Computed values

LDA predicts that a freestanding sheet of Mo2 S1 Se3 has an electron effective mass of 0.61 electron masses.

MACE-MPA-0 (machine-learned potential) gives Ba1 Nb1 O6 Sr1 Zr1 [Pmmm] a lowest optical phonon at the zone centre (negative if imaginary) of -63.66 cm⁻¹.

PBEsol gives PbSiS4 [I-4] (at 6 GPa) a lattice constant a of 5.079 Å, a lattice constant c of 9.679 Å, a density of 4.836 g/cm³, a mean distance to the nearest neighbour of 2.175 Å, a shortest distance from Pb to its first shell of neighbours of 2.499 Å and a longest distance from Pb to its first shell of neighbours of 2.499 Å.

Experiment gives Fe0.5Ni0.5 (alloy, Fm-3m) a saturation moment per atom of 1.56 μB (single crystal, 300 K, disordered, volume magnetization). PBEsol gives FeNi [R-3m] a magnetic moment of 1.6 μB per atom.

Experiment gives unstrained Na2MoO4 (Fd-3m) a volume of 13.50 Å³/atom (298 K, diffraction). PBE gives cubic sodium molybdate ((111) in-plane biaxial strain of -1.5%) a volume of 14 Å³ per atom.

PBEsol gives WMo2N3 (tungsten molybdenum nitride) [P6_3/mmc] ((0001) in-plane biaxial strain of -2.4%) a strain normal to the (0001) plane of 1.463 %.

LDA predicts that InAlPSb [Pmm2] (-3% uniaxial strain along [001], other dimensions held) has a lowest optical phonon at the zone centre (negative if imaginary) of 61.29 cm⁻¹.

In the lab, WMoS4 (alloy, P63/mmc) shows a smallest direct gap of 1.92 eV (80 K, reflectance). PBE gives WMoS4 (tungsten molybdenum sulfide) [P-6m2] a theoretical smallest direct gap of 1.558 eV.